compound; symmetry; case; experiment; theory; atomic volume [Å3/atom]
GaP; -; -; volume = 20.24 Å³/atom (diffraction); GGA-PBE; 20.9
AgCuCoSn; F-43m; at 5 GPa; -; GGA-PBEsol; 14.2
ordered InSe0.5S0.5; Pmn21; -1.6% biaxial strain in the (001) plane; -; GGA-PBE; 26.9
B1 YSb; -; -; volume = 29.28 Å³/atom (diffraction); TPSS; 29.7
CaHfPd4P4; C2/m; +1% uniaxial strain along [010]; -; GGA-PBE; 16.9
ordered Sn0.25Si0.25Ge0.5; P63mc; -; -; r2SCAN meta-GGA; 25.1
PtCdC2; P4/nmm; at 15 GPa; -; GGA-PBE; 12.5
Al4P3As; Amm2; -; -; GGA-PBE; 21.5
NbGe; Fm-3m; -; -; optB86b-vdW; 18.2
Al2B3N5; R3m; -; -; PET-OMat-S (machine-learned potential); 7.8
Er7DyFeTl3; P63mc; -; -; GGA-PBE; 26.8
Cu2KSe2; I4/mmm; -; Cu2KSe2 (Fmmm): volume = 21.91 Å³/atom (diffraction); GGA-PBEsol; 20.8
ordered SnS1.75Se0.25; Cm; +1% uniaxial strain along [001]; -; PBE+D3(BJ); 23.0
hcp Mg; P63/mmc; -; volume = 23.79 Å³/atom (diffraction); RPBE+D3; 23.4
NbMo; Cmmm; -; -; GGA-PBE; 16.8
rhombohedral Al4C3; R-3m; +1.6% biaxial strain in the (0001) plane; unstrained Al4C3 (R-3m): volume = 11.42 Å³/atom (diffraction); GGA-PBE; 12.0